[PBEsol] cubic perovskite BaTiO3, at 4 GPa, started as I4/mcm: mean atomic volume = 12.3 A^3/atom [measured: BaTiO3 (Pm-3m) at ambient pressure: volume 12.86 Å³/atom (diffraction)]
[LDA] gamma-TiCu, +1.5% biaxial strain in the (001) plane: theoretical band gap = 0.00 eV
[RPBE] Pt3SeS5, sheet (remark: doubtful): electron affinity χ = 4.28 eV
[r2SCAN+rVV10] Ga2TeSe in R3m (remark: without LO-TO splitting): highest Γ-point phonon frequency = 295 1/cm
[PET-OMat-S (machine-learned potential)] ZrTiSi4 in Amm2: enthalpy of formation = -0.59 eV/atom
[PBE] ScCd4 in I4/m, #87, -3% uniaxial strain along [001] (remark: doubtful: it includes the strain energy of another functional's geometry): E(ε) − E(0) = 9.109 meV per atom
[HSE06@PBE] BaCaO2 in P-6m2, #187: theoretical lowest direct bandgap = 4.544 eV
[PBE] GeSnO4 in F-43m, #216: electron effective mass m* = 0.28 m_0
[PET-OMat-S+D3(BJ) (machine-learned potential)] Sn4Se5S3 in Cm, #8, -1% uniaxial strain along [100]: E(ε) − E(0) = 0.485 meV per atom, uniaxial normal stress (compression negative) = -0.638 GPa
[MACE-MPA-0 (machine-learned potential)] In2GaAlO6 in P-6m2, #187, +2% biaxial strain in the (0001) plane: E(ε) − E(0) = 7.985 meV per atom, average in-plane normal stress (+ tensile, − compressive) = 5.283 GPa
[LDA] TaSiC2 in P3m1, #156: N(E) within ~0.4 eV of E_F = 0.305 states/eV per atom
[MS2] InGaSe2, sheet (remark: doubtful): electron affinity χ = 4.20 eV
[TPSS] ScPb2NbO6 in Pmm2: enthalpy of formation = -2.34 eV/atom
[TPSS] In5AlAs6 in Immm, #71: N(E) within ~0.4 eV of E_F = 0.414 states/eV per atom
[GFN1-xTB (tight binding)] Al2PAs in P3m1, #156: mean atomic volume = 21.5 A^3/atom
[PBE] In5P4As in Imm2, #44: a = 4.248 Å, b lattice parameter = 21.23 Å, unit-cell parameter c = 5.999 Å, ρ = 4.745 g/cm^3, mean distance to the closest neighbouring atom = 2.588 Å
[r2SCAN] PtSi in P6_3mc, #186: mean atomic volume = 19.2 A^3/atom [measured: PtSi (Pnma): volume 14.79 Å³/atom (diffraction)]
[r2SCAN] SiGeN2O in P2_1, #4: enthalpy of formation = -1.28 eV/atom
[PBEsol] ZrHfO4 in P-4m2, #115: bulk modulus B = 199 GPa
[LDA] KH2PO3S in Cm, +0.5% biaxial strain in the (010) plane: electron effective mass m* = 0.44 m_0
[PBEsol] SrCaZr2O6 in I-42m, #121: theoretical lowest direct bandgap = 3.766 eV
[PBE] B2AlP2As in P3m1, #156: static relative permittivity = 10.8
[PBE] VCd7Ge in Cmmm, #65: enthalpy of formation = 0.17 eV/atom
[optB88-vdW] V2TaNbSe8 in C2/m, #12: mean atomic volume = 21.1 A^3/atom
[WC] Li2Pd in P6/mmm: N(E) within ~0.2 eV of E_F = 0.237 states/eV per atom, average v_F = 8.415 10⁵ m/s
[PBEsol] InGa2TiSb4 in Pmm2, #25: mean atomic volume = 30.6 A^3/atom
[PET-OMAD-S (machine-learned potential)] Zn2SSe in P3m1, #156, +0.5% biaxial strain in the (0001) plane: mean atomic volume = 20.9 A^3/atom
[r2SCAN+D3(BJ)] W3NbS4Te4 in P3m1, #156, +1.2% biaxial strain in the (0001) plane: mean atomic volume = 22.1 A^3/atom
[PBEsol] Ga4Al4P7As in P3m1, #156, +0.5% uniaxial strain along [0001]: mean atomic volume = 20.6 A^3/atom
[HSE06] CdZnF4, sheet: electron affinity χ = 4.15 eV
[MACE-MPA-0 (machine-learned potential)] MgZnO2 in P3m1, #156: elastic stiffness coefficient c44 = 41.14 GPa, ν_H = 0.345, longitudinal acoustic velocity (polycrystalline average) = 6.681 km s⁻¹, isotropic aggregate V_S = 3.249 km s⁻¹, elastic-constant Debye temperature T_D = 471.1 K
[PBEsol] ZrN in P6_3/mmc, #194, -1% biaxial strain in the (11-20) plane: softest optical mode frequency at q = 0 (negative if unstable) = 186.2 1/cm